Simulation summary

## Pt2Al3 (P-3m1), at 10 GPa
DFT (PBE) results
electronic DOS in a window of about ±0.2 eV centered on the Fermi energy: 0.173 states/eV per atom

## Sc3GaN4 (R-3m)
PET-MAD-S 1.6 (machine-learned potential) results
κ_l,avg (300 K): 8.378 W/mK
κ_L perpendicular to c at 300 K: 10.51 W/mK
phonon thermal conductivity along the c-axis at 300 K: 4.117 W/mK
average κ_L at 300 K (isotopically pure): 8.401 W/mK

## Al2CaGe2 (P-3m1)
DFT (PBEsol) results
atomic volume: 21.1 Å³/atom
measured: volume = 21.68 Å³/atom (293 K, diffraction)

## AlIn2N3 (I-4m2), +3.6% [001] uniaxial strain, lateral dimensions fixed
HSE06@PBE results
calculated direct gap E_g,dir: 1.292 eV

## Al2SbP (R-3m)
DFT (PBEsol) results
bulk resistivity at room temperature: 18.5 μΩ-cm

## CuTi (P3m1)
PET-OMAD-S (machine-learned potential) results
lowest zone-center optical phonon frequency (negative if imaginary): 87.35 cm⁻¹

## B2NAs (P-4m2), -1.5% axial strain in the [110] direction
DFT (PBE) results
strain energy per atom: 2.236 meV per atom
stress along the uniaxial loading direction (positive for tension): -4.969 GPa

## Al2GaPSb2 (Cm)
DFT (PBEsol) results
calculated energy band gap: 0.68 eV